| crystal | symmetry | system | theory | remark | highest-frequency Γ mode without LO–TO splitting [1/cm] | measured |
|---|---|---|---|---|---|---|
| MoSTe | R3m, #160 | - | r2SCAN+rVV10 | without LO-TO splitting | 415 | - |
| MoAs (molybdenum monoarsenide) | I41md, #109 | in the unit cell of TaAs | r2SCAN meta-GGA | without LO-TO splitting | 251 | - |
| Ga3Al3NP5 | Pmm2, #25 | - | PET-OMAD-S (machine-learned potential) | without LO-TO splitting | 496 | - |
| GaN (gallium nitride) | - | - | DFT (PBEsol) | without LO-TO splitting | 678 | highest zone-centre phonon = 692 cm⁻¹ (300 K, inelastic x-ray scattering) |
| ordered SrZr0.5Ti0.5O3 | Fm-3m, #225 | - | rigid-ion Morse (force field) | without LO-TO splitting | 927 | - |
| Ag2S (silver sulfide) | Fm-3m, #225 | - | DFT-LDA | without LO-TO splitting | 86 | - |
| Al2AsN | P4/mmm, #123 | - | PBE+D3(BJ) | without LO-TO splitting | 490 | - |
| B2NP | P3m1, #156 | - | SevenNet-0 (machine-learned potential) | without LO-TO splitting | 948 | - |
| Al2NP | R3m | +1.6% uniaxial strain along [1-100], other dimensions held | PET-OMat-S (machine-learned potential) | without LO-TO splitting | 624 | - |
| CsRbHfI6 | F-43m, #216 | - | PET-OMat-S (machine-learned potential) | without LO-TO splitting | 144 | - |
| rock-salt tin telluride | - | (110) plane strained biaxially by -2% | DFT (PBEsol) | without LO-TO splitting | 59 | unstrained SnTe (rock salt, Fm-3m): zone-centre TO phonon = 3.2 meV (4 K) |
| hexagonal cadmium selenide | - | [11-20], [1-100] shear strain component = +1.5% | DFT (PBEsol) | without LO-TO splitting | 190 | - |
| NiSi2 (nickel disilicide) | Fm-3m, #225 | ε_[001] = -2.4%, uniaxial | GFN1-xTB (tight binding) | without LO-TO splitting | 226 | - |
| ScH2 | Fm-3m | on the lattice of LuH2 | SevenNet-l3i5 (machine-learned potential) | without LO-TO splitting | 1124 | - |
| TiS2 (titanium disulfide) | P-3m1, #164 | (0001) plane strained biaxially by +1% | DFT-LDA | without LO-TO splitting | 385 | - |
| InGaSe3 | P63/mmc, #194 | - | PET-OMAD-S (machine-learned potential) | without LO-TO splitting | 260 | - |